- cubic LaTa4O12 (space group Im-3m, No. 229): r²SCAN density of states at the Fermi level with spin-orbit coupling 0.20 per eV per atom, atomization energy per atom with SOC 7.07 eV/atom
- Ag2CdGaF8 (space group P2/m): r²SCAN electron effective mass along the b axis 4.4 mₑ, effective mass of electrons at an angle of 3° to [101] 17 mₑ
- SrThN2 (space group P63/mmc): r²SCAN shifted to the HSE06 gap static index of refraction (electronic only) 2.53, high-frequency dielectric constant 6.41, RI at 589 nm 2.87, birefringence Δn at long wavelengths 0.101, optical birefringence at 589 nm 0.138, direct-transition absorption onset at α = 1 × 10⁴ cm⁻¹ 2.01 eV
- monoclinic ZrTi3Si4 (space group Pm, No. 6): HSE06 computed band-gap energy 0.00 eV
- monoclinic SnH2F4 (space group Cc, No. 9): r²SCAN+rVV10 2p-projected electron count per F site in the occupied bands 5.6, F 2p-band center vs. VBM (occupied states) -3.91 eV
- tetragonal Ni3Al2 (space group P4/mmm, No. 123): r²SCAN real part of the relative permittivity at 633 nm -3.9, dielectric loss factor ε″ at 633 nm wavelength 12
- rhombohedral Rb2Mg3PaF12 (space group R-3m, No. 166): HSE06 magnitude of the largest Pa magnetic moment within atomic spheres 0.83 μB
- trigonal Cs3AgMg2Br8 (space group P-3m1, No. 164): r²SCAN+rVV10 convex hull distance ΔE_hull 59 meV atom⁻¹, cohesive energy (E_coh) 3.16 eV/atom, D_calc 3.94 g/cm³
- trigonal ScZr3C2Te2 (space group P3m1, No. 156): r²SCAN unscreened intraband plasma energy 2.95 eV, smallest eigenvalue of the unscreened plasma frequency tensor 1.87 eV, lowest plasmon energy 18.36 eV, opaque-surface solar absorptance α_sol 52 %, daylight transmission at 10 nm thickness 41 %, width of the energy range where the principal components of Re ε differ in sign 0.00 eV
- Pd4PtAu4 (space group I4/mmm): r²SCAN ħω_p 5.90 eV, rms electron group velocity at E_F 6.34 ×10⁵ m/s, interconnect figure of merit ρλ 10.0 ×10⁻¹⁶ Ω m², lowest plasma frequency ω_p 5.74 eV, largest intraband plasma frequency 6.22 eV, ρ × λ (best axis) 8.65 ×10⁻¹⁶ Ω m²
- Ti3WAl (space group C2/m): r²SCAN net μ_spin (SOC) 1.04 μB per formula unit
- orthorhombic Ti2NiN (space group Cmcm, No. 63): r²SCAN ħω_p 3.54 eV, rms electron group velocity at E_F 2.60 ×10⁵ m/s, interconnect figure of merit ρλ 11.1 ×10⁻¹⁶ Ω m², lowest plasma frequency ω_p 3.21 eV, largest intraband plasma frequency 3.81 eV, ρ × λ (best axis) 10.4 ×10⁻¹⁶ Ω m²
- tetragonal CsAuBr3 perovskite (space group I4/mmm): HSE06 computed smallest direct band-gap energy E_g,dir 0.78 eV, computed E_g (with SOC) 0.73 eV, computed minimum direct band gap with spin-orbit coupling 0.77 eV; vs expt.: band gap 1.6 eV (optical measurement), band gap 1.6 eV
- hexagonal Ta2Ni3Ge (space group P63/mmc, No. 194): r²SCAN net spin moment 0.50 Bohr magnetons per atom
- monoclinic KPuP2S7 (space group P21/c, No. 14): r²SCAN formation energy per atom -1.01 eV/atom
- CoC8O4F4·4H2O (space group P-1): r²SCAN+U+rVV10 K/G 1.92, speed of sound (longitudinal) 4.72 km s⁻¹, transverse sound velocity 2.62 km s⁻¹, v_m 2.92 km s⁻¹, θ_Debye 413 K, theoretical minimum κ_L 1.3 W/(m·K)
- SnTcBr6 (space group C2/m): r²SCAN+rVV10 net spin moment 0.00 Bohr magnetons per atom
- orthorhombic Zn6GaAl5 (space group Cmmm, No. 65): r²SCAN unscreened intraband plasma energy 10.96 eV, smallest eigenvalue of the unscreened plasma frequency tensor 10.50 eV, lowest plasmon energy 14.28 eV, −ε_1/ε_2 at 633 nm 0.61, opaque-surface solar absorptance α_sol 12 %, daylight transmission at 10 nm thickness 8 %
- tetragonal Rh5IrZn4 (space group P4/mmm, No. 123): r²SCAN imaginary part of the interband dielectric function at 0.5 eV 128, imaginary part of the interband dielectric function at 0.75 eV 90, imaginary part of the interband dielectric function at 1 eV 53, imaginary part of the interband dielectric function at 1.25 eV 34, imaginary part of the interband dielectric function at 1.5 eV 29, imaginary part of the interband dielectric function at 2 eV 20
- orthorhombic CaNi2Al3 (space group Cmcm, No. 63): r²SCAN density of states at the Fermi level 0.43 per eV per atom
- monoclinic Rb2CaUSe4 (space group P2/m, No. 10): r²SCAN+rVV10 minimum U–Se interatomic distance 2.80 Å, minimum Ca–Se interatomic distance 2.96 Å, minimum Rb–Se interatomic distance 3.36 Å
- La2AuIn8 (space group P4/mmm): r²SCAN unscreened intraband plasma energy 4.56 eV, smallest eigenvalue of the unscreened plasma frequency tensor 3.55 eV, lowest plasmon energy 11.77 eV, −ε_1/ε_2 at 633 nm 0.66, opaque-surface solar absorptance α_sol 29 %, daylight transmission at 10 nm thickness 20 %
- monoclinic BaAg2GeSe3S (space group Cm, No. 8): r²SCAN+rVV10 shifted to the HSE06 gap computed offset of the absorption onset above the band gap 1.28 eV, direct-transition absorption onset at α = 10 × 10⁴ cm⁻¹ 2.83 eV, direct absorption coefficient at 589 nm 0.15 per μm, photovoltaic efficiency limit of a 0.5 μm film from direct optical transitions 6.3 %
- orthorhombic CoGa3 (space group Cmcm, No. 63): r²SCAN largest spin magnetic moment in an atom-centered sphere 0.71 μB